Simulation summary

[DFT (r2SCAN)] LiBa2AlSi2 in Pmm2: calculated band-gap energy = 0.00 eV
[DFT (r2SCAN)] WMoNi6 in P4/mmm: density ρ = 11.33 g/cm³, decomposition energy (negative if stable) = 28 meV/atom, cohesive energy per atom = 5.22 eV atom⁻¹, density of states at the Fermi level = 0.72 per eV per atom
[r2SCAN+U] FeTcO3 in P-1: total magnetic moment per atom = 0.00 μ_B/atom
[hybrid DFT (HSE06)] Cu2BeS2 in I-42d: calculated lowest direct bandgap = 2.50 eV
[DFT (PBE)] TaB in Pnma: cell volume per atom = 11.4 Å^3/atom [measured: TaB (Cmcm): volume 11.21 Å³/atom (diffraction)]
[DFT (PBE)] β-MoB: density ρ = 8.53 g/cm³, decomposition energy (negative if stable) = 11 meV/atom, cohesive energy per atom = 6.78 eV atom⁻¹, density of states at the Fermi level = 0.47 per eV per atom [measured: density 8.4 g/cm³ (β)]
[DFT (r2SCAN)] Na2Au3In in Pmna: cell volume per atom = 21.2 Å^3/atom
[vdW-DF3-opt2] Ca4ScSbSe4 in I4/m: calculated band-gap energy = 0.69 eV
[DFT (r2SCAN)] tetragonal BaNi2As2: density ρ = 6.70 g/cm³
[hybrid DFT (HSE06)] Ba2SnBr6 in P-3m1: calculated lowest direct bandgap = 3.42 eV
[r2SCAN+rVV10] Na2CdSnSe4 in Pmn21: cell volume per atom = 30.3 Å^3/atom
[PBE0] Na2ThF6 in P321: calculated band-gap energy = 9.81 eV